Compound; Space group; Functional; Remark; Result; lab value
Co2Ni3; R-3m, No. 166; r²SCAN; -; "largest atom-resolved magnetic moment 1.98 μ_B; Js 1.29 T; absolute value of the spin polarization at EF 72 %; E(lowest non-FM order) − E(FM) 17 meV per magnetic atom"; Ni0.6Co0.4 (alloy, fcc, Fm-3m): saturation magnetisation 1.16 T
LiNiAsO4; Imma, No. 74; HSE06; -; "largest atom-resolved magnetic moment 1.72 μ_B; Js 0.00 T; E(lowest non-FM order) − E(FM) -9 meV per magnetic atom"; -
Fe14InSn; P4/mmm, No. 123; r²SCAN; -; "largest atom-resolved magnetic moment 3.01 μ_B; Js 2.13 T; absolute value of the spin polarization at EF 57 %; E(lowest non-FM order) − E(FM) 40 meV per magnetic atom"; -
VAu5; Cmmm, No. 65; r²SCAN; -; "largest atom-resolved magnetic moment 2.54 μ_B; Js 0.00 T; absolute value of the spin polarization at EF 0.00 %; E(lowest non-FM order) − E(FM) -42 meV per magnetic atom"; -
Mo2O2(PO4)(P2O7); P21/c; r2SCAN+U; the magnetic order is undecided; "largest atom-resolved magnetic moment 0.42 μ_B; Js 0.04 T; E(lowest non-FM order) − E(FM) 0.0 meV per magnetic atom"; -
ZrMoO4; I41/amd, No. 141; r2SCAN+U+rVV10; -; "largest atom-resolved magnetic moment 1.30 μ_B; Js 0.37 T; E(lowest non-FM order) − E(FM) 1 meV per magnetic atom"; -
SrCe2Cu4Ge4; Immm, No. 71; r2SCAN+rVV10; -; "largest atom-resolved magnetic moment 0.88 μ_B; Js 0.00 T; absolute value of the spin polarization at EF 0.00 %; E(lowest non-FM order) − E(FM) -7 meV per magnetic atom"; -
Cu8NiGa7O16; P1, No. 1; r²SCAN; -; "largest atom-resolved magnetic moment 1.48 μ_B; Js 0.09 T; E(lowest non-FM order) − E(FM) 5 meV per magnetic atom"; -
MgCr2O4; Fd-3m; r2SCAN+rVV10; -; "largest atom-resolved magnetic moment 2.40 μ_B; Js 0.00 T; E(lowest non-FM order) − E(FM) -41 meV per magnetic atom"; ordered moment 2.2 μB (spinel, for Cr)
AgTa2F12; P-1; r2SCAN+D4; the magnetic order is undecided; "largest atom-resolved magnetic moment 0.62 μ_B; Js 0.05 T; E(lowest non-FM order) − E(FM) 0.0 meV per magnetic atom"; -
Ni12CuGe3; P4/mmm, No. 123; r²SCAN; the magnetic order is undecided; "largest atom-resolved magnetic moment 0.67 μ_B; Js 0.22 T; absolute value of the spin polarization at EF 68 %; E(lowest non-FM order) − E(FM) 2 meV per magnetic atom"; -
Ti5Ru; P4/mmm, No. 123; r²SCAN; -; "largest atom-resolved magnetic moment 0.92 μ_B; Js 0.00 T; absolute value of the spin polarization at EF 0.00 %; E(lowest non-FM order) − E(FM) -44 meV per magnetic atom"; -
Pb4Sn11TaTe16; Cm; r2SCAN+rVV10; -; "largest atom-resolved magnetic moment 1.63 μ_B; Js 0.03 T; absolute value of the spin polarization at EF 68 %; E(lowest non-FM order) − E(FM) 6 meV per magnetic atom"; -
FeGa8Si7O28; P1, No. 1; r²SCAN; the magnetic order is undecided; "largest atom-resolved magnetic moment 2.90 μ_B; Js 0.10 T; E(lowest non-FM order) − E(FM) 0.0 meV per magnetic atom"; -
TaMn3Pt12; P4/mmm, No. 123; r²SCAN; the magnetic order is undecided; "largest atom-resolved magnetic moment 4.13 μ_B; Js 0.68 T; absolute value of the spin polarization at EF 16 %; E(lowest non-FM order) − E(FM) 1 meV per magnetic atom"; -
Li2Mn3I8; R-3m, No. 166; r2SCAN+rVV10; -; "largest atom-resolved magnetic moment 4.55 μ_B; Js 0.00 T; E(lowest non-FM order) − E(FM) -6 meV per magnetic atom"; -
CuFe2V3O12; P-1, No. 2; r2SCAN+U; -; "largest atom-resolved magnetic moment 3.94 μ_B; Js 0.00 T; E(lowest non-FM order) − E(FM) -6 meV per magnetic atom"; -
Zn7Ni8CoO16; R-3m, No. 166; r2SCAN+U; the magnetic order is undecided; "largest atom-resolved magnetic moment 2.58 μ_B; Js 0.04 T; E(lowest non-FM order) − E(FM) -22 meV per magnetic atom"; -
inverse spinel NiGa2O4; Imma, No. 74; HSE06; -; "largest atom-resolved magnetic moment 1.70 μ_B; Js 0.00 T; E(lowest non-FM order) − E(FM) -5 meV per magnetic atom"; -
Ac2Ni2Cl; R-3m, No. 166; r2SCAN+rVV10; the magnetic order is undecided; "largest atom-resolved magnetic moment 0.18 μ_B; Js 0.03 T; absolute value of the spin polarization at EF 28 %; E(lowest non-FM order) − E(FM) 0.0 meV per magnetic atom"; -
GdRhAl; Pnma, No. 62; r²SCAN; the magnetic order is undecided; "largest atom-resolved magnetic moment 7.08 μ_B; Js 0.00 T; absolute value of the spin polarization at EF 0.00 %; E(lowest non-FM order) − E(FM) -4 meV per magnetic atom"; -
Rb16MnFe15F48; Fmmm, No. 69; HSE06; the magnetic order is undecided; "largest atom-resolved magnetic moment 4.25 μ_B; Js 0.01 T; E(lowest non-FM order) − E(FM) -32 meV per magnetic atom"; -
FeB; Cmcm, No. 63; r²SCAN; -; "largest atom-resolved magnetic moment 1.99 μ_B; Js 1.39 T; absolute value of the spin polarization at EF 48 %; E(lowest non-FM order) − E(FM) 40 meV per magnetic atom"; FeB (Pnma): ordered moment 1.1 μB (for Fe, 4 K, magnetisation), saturation moment per atom 0.56 μB (extrapolated to 0 K)
VW17Se36; P-6m2, No. 187; HSE06+D3; -; "largest atom-resolved magnetic moment 0.18 μ_B; Js 0.00 T"; -